Calculated properties

Compound & Symmetry & System & Functional & Remark & Result & experiment \\
\hline
lutetium hafnium niobium oxide LuHfNbO6 & P-31c & - & DFT (PBEsol) & without LO-TO splitting & highest optical phonon frequency at Γ 717 cm⁻¹ & - \\
cesium magnesium iodide Cs2MgI4 & I4/mmm & - & TASK & - & electron band mass 0.57 mₑ & - \\
CuAu-ordered CuInS2 & - & -1.5% biaxial strain in the (110) plane & r2SCAN meta-GGA & - & lowest zone-center optical phonon frequency (negative if imaginary) 62.92 cm⁻¹ & - \\
silver indium gallium selenide Ag2InGaSe4 & I-4 & - & HSE06 hybrid DFT & - & computed Eg^dir 1.159 eV & AgGa0.5In0.5Se2 (alloy, I-42d): band gap = 1.4 eV (optical transmission edge) \\
BaSc3Al8 & P3m1 & - & DFT (PBEsol) & - & lowest zone-center optical phonon frequency (negative if imaginary) 105.7 cm⁻¹; basal-plane ρe-ph at room temperature 55.66 uOhm cm; phonon-limited resistivity along the c axis at room temperature 42.36 uOhm cm; dimensionless electron–phonon coupling λel-ph 0.492; average distance an electron travels between collisions at room temperature 3.975 nm & - \\
Ca8N4Se & F-43m & - & DD-RSH-CAM & - & computed E_gap 1.46 eV & - \\
Pb3Hg5S6Se2 & P3m1 & - & PET-OMat-S (machine-learned potential) & without LO-TO splitting & highest optical phonon frequency at Γ 249 cm⁻¹ & - \\
intermetallic In3Bi2 & P-3m1 & - & HSE06 hybrid DFT & - & E_form 0.01 eV per atom & - \\
intermetallic Nb5Cu & P4/mmm & - & PET-OMat-S (machine-learned potential) & - & elastic stiffness constant C44 18.57 GPa; isotropic Poisson ratio (VRH) 0.415; polycrystalline longitudinal sound velocity 4.984 km s⁻¹; transverse sound velocity vt of the polycrystalline aggregate 1.901 km s⁻¹; θD from elastic constants 248.0 K & - \\
Al3Ga3P4As2 & P3m1 & - & DFT (PBEsol) & - & long-wavelength refractive index n∞ averaged over polarisation directions 3.173 & - \\
Ca2HgSSe2 & Cmc21 & - & DFT-LDA & - & computed Eg^dir 1.423 eV & - \\
cesium calcium indium chloride CsCa2InCl6 & R3 & - & LAK & doubtful: it includes the strain energy of another functional's geometry & E_form -2.43 eV per atom & - \\
lonsdaleite (C) & - & started as lonsdaleite & M06-HF & - & computed Eg^dir 11.52 eV & C (diamond, Fd-3m): smallest direct gap = 7.4 eV (298 K) \\
manganese boride MnB2 & P6_3/mmc & on the lattice of WB2 & HSE06 hybrid DFT & - & electronic DOS in a window of about ±0.4 eV centered on the Fermi energy 0.232 states/eV per atom; spin polarization ratio near the Fermi energy 3.84 %; largest on-site spin moment 3.477 μ_B & unstrained MnB2 (P6/mmm): ordered moment = 2.6 μB (for Mn, by neutron diffraction) \\
intermetallic HfZrMoCu & F-43m & on the lattice of HfZrMoIr & DFT (PBEsol) & - & electronic DOS in a window of about ±0.2 eV centered on the Fermi energy 0.706 states/eV per atom; Fermi-surface average of vF 4.235 10⁵ m/s; direction-averaged ωp 4.815 eV; product of resistivity and electron mean free path, averaged over directions 10.12 10⁻¹⁶ Ω m² & - \\
Sr2NaO2Br & R-3m & - & DFT (PBEsol) & - & electron band mass 0.52 mₑ & - \\
LaTeO3F & P-1 & +1% uniaxial strain along [100] & DFT (PBEsol) & - & lowest zone-center optical phonon frequency (negative if imaginary) 34.93 cm⁻¹; mean high-frequency relative permittivity 3.310; long-wavelength refractive index n∞ averaged over polarisation directions 1.819 & - \\
tungsten molybdenum sulfide WMo3S8 & P-6m2 & - & PBEsol+DMFT & - & largest persistent d-electron local moment in the paramagnet 0.056 μ_B; largest instantaneous d-shell magnetic moment 1.726 μ_B & - \\
intermetallic Zr2W & C2/m & - & r2SCAN meta-GGA & without LO-TO splitting & highest optical phonon frequency at Γ 194 cm⁻¹ & - \\
cadmium mercury telluride CdHg3Te4 & Pmm2 & - & DFT (PBEsol) & without LO-TO splitting & highest optical phonon frequency at Γ 149 cm⁻¹ & - \\
hafnium platinum sulfide Hf2PtS6 & P-3m1 & - & SCAN & doubtful: it includes the strain energy of another functional's geometry & E_form -1.39 eV per atom & - \\
BaAu2SnO2Se2 & C2 & - & HSE06 hybrid DFT & - & computed E_gap 2.45 eV & - \\
intermetallic NiSn & P2_13 & - & r2SCAN meta-GGA & - & computed E_gap 0.00 eV & - \\
ScSbNi2O6 & R3 & -0.5% biaxial strain in the (11-20) plane & SevenNet-l3i5 (machine-learned potential) & not the ground state & lowest zone-center optical phonon frequency (negative if imaginary) 155.6 cm⁻¹ & - \\
potassium tantalum niobium oxide K2TaNbO6 & Imm2 & -1% biaxial strain in the (010) plane & DFT (PBEsol) & - & average volume per atom 12.5 Å³ per atom & - \\
Cd2HgSe2S & Cm & - & PET-OMAD-S (machine-learned potential) & - & G_VRH 14.25 GPa; Young's modulus (Voigt–Reuss–Hill average) 39.23 GPa; maximum phonon frequency at Γ (simulation cell) 264.9 cm⁻¹; isotropic Poisson ratio (VRH) 0.377; polycrystalline longitudinal sound velocity 3.391 km s⁻¹; transverse sound velocity vt of the polycrystalline aggregate 1.508 km s⁻¹ & - \\
Be3ZnSeTe3 & Pm & -2% biaxial strain in the (100) plane & PET-OMAD-S (machine-learned potential) & - & lowest zone-center optical phonon frequency (negative if imaginary) 52.18 cm⁻¹ & - \\
titanium palladium antimonide TiPd5Sb & P4/mmm & - & r2SCAN meta-GGA & - & E_form -0.55 eV per atom & - \\
Ag2MnSiS3Se & Cm & - & r2SCAN meta-GGA & - & harmonic mean of the directional hole effective masses 1.050 mₑ; largest on-site spin moment 4.379 μ_B & - \\
cesium barium chloride CsBaCl3 & P4/mbm & - & r2SCAN meta-GGA & - & average volume per atom 40.2 Å³ per atom & - \\
intermetallic Au2Ag3 & I4/mmm & at 3 GPa & PET-OMat-S (machine-learned potential) & - & average volume per atom 17.5 Å³ per atom & - \\
Ga4Al3P3Sb4 & R3m & - & SOGGA11 & - & average volume per atom 25.2 Å³ per atom & - \\